DFT results

## ZrNbAl6 (P4/mmm)
r2SCAN results
heat of formation: -0.5 eV per atom

## Nb<sub>2</sub>Ru<sub>2</sub>Ir (I4/mmm)
r2SCAN results
heat of formation: -0.3 eV per atom

## InAlTeO6 (P321)
r2SCAN+rVV10 results
heat of formation: -2.0 eV per atom

## layered hexagonal MgMoN<sub>2</sub>
r2SCAN results
heat of formation: -1.1 eV per atom

## Hf2Si (P6222)
r2SCAN results
heat of formation: -0.8 eV per atom
observed: Hf2Si (I4/mcm): formation enthalpy = -188.3 kJ/mol

## MoNiP (P-62m)
r2SCAN results
heat of formation: -0.6 eV per atom

## CuMg2AlS4 (Pmn21)
r2SCAN results
heat of formation: -1.3 eV per atom

## ZrTiW8 (P4/m)
r2SCAN results
heat of formation: 0.0 eV per atom

## ZnSbP (P41212)
r2SCAN results
heat of formation: -0.2 eV per atom

## Li<sub>2</sub>HfO<sub>3</sub> (C2/c)
r2SCAN results
heat of formation: -3.0 eV per atom
observed: formation enthalpy = -1774 kJ/mol (monoclinic, 298 K)

## LiSi<sub>2</sub>N<sub>3</sub> (P3<sub>1</sub>)
r2SCAN results
heat of formation: -1.3 eV per atom

## LiGaS2 (I-42d)
r2SCAN results
heat of formation: -1.2 eV per atom

## Y<sub>2</sub>O<sub>2</sub>(O<sub>2</sub>) (P2<sub>1</sub>/c)
r2SCAN results
heat of formation: -3.2 eV per atom

## tetragonal DyB2C (P4_2/mbc)
r2SCAN results
heat of formation: -0.6 eV per atom

## keatite (SiO<sub>2</sub>)
PBEsol results
heat of formation: -2.8 eV per atom
observed: SiO2 (phase not stated): formation enthalpy = -910.9 kJ/mol (298 K)

## Fe<sub>5</sub>Co<sub>4</sub>B<sub>2</sub> (I4<sub>1</sub>/amd)
r2SCAN results
heat of formation: -0.2 eV per atom

## Nb<sub>5</sub>GaSn<sub>3</sub> (P6<sub>3</sub>/mcm)
r2SCAN results
heat of formation: -0.3 eV per atom

## Ta4Co5Si3 (Amm2)
r2SCAN results
heat of formation: -0.5 eV per atom

## ordered Zr<sub>0.25</sub>Ti<sub>0.75</sub>Re (Im-3m)
PBEsol results
heat of formation: -0.3 eV per atom

## Zn<sub>2</sub>Cr<sub>7</sub>SbSe<sub>2</sub>S<sub>6</sub> (P-31m)
r2SCAN results
heat of formation: -0.7 eV per atom

## InAl3N4 (Pmn21)
r2SCAN+rVV10 results
heat of formation: -1.3 eV per atom

## ZrAl<sub>3</sub> (P4/mmm)
r2SCAN results
heat of formation: -0.5 eV per atom
observed: ZrAl3 (D023 tetragonal (tI16), I4/mmm): formation enthalpy = -206.4 kJ/mol (298 K, solution calorimetry in liquid Al)

## orthorhombic TmNi2RuBe2 (Cmmm)
r2SCAN results
heat of formation: -0.4 eV per atom

## ZnGaAlTiN<sub>4</sub> (Pc)
r2SCAN results
heat of formation: -1.1 eV per atom

## CaErIr<sub>2</sub> (P4/mmm)
r2SCAN results
heat of formation: -0.6 eV per atom

## Cd<sub>2</sub>In<sub>3</sub>Sn<sub>3</sub>O<sub>12</sub> (R3), without spin polarization
r2SCAN results
heat of formation: -1.7 eV per atom

## Re<sub>2</sub>Si (P-62m)
r2SCAN results
heat of formation: 0.1 eV per atom

## SrCdPF (P4/nmm)
r2SCAN+rVV10 results
heat of formation: -2.0 eV per atom

## Ca<sub>4</sub>Ag<sub>4</sub>Bi<sub>2</sub>O<sub>9</sub> (P-3), without spin polarization
r2SCAN results
heat of formation: -1.7 eV per atom

## Ti<sub>7</sub>SnO (P3m1)
r2SCAN results
heat of formation: -0.8 eV per atom

## Ta<sub>8</sub>CoSi<sub>3</sub> (P4/nnc)
r2SCAN results
heat of formation: -0.5 eV per atom

## HfMoC<sub>2</sub> (P6<sub>3</sub>/mmc)
r2SCAN results
heat of formation: -0.6 eV per atom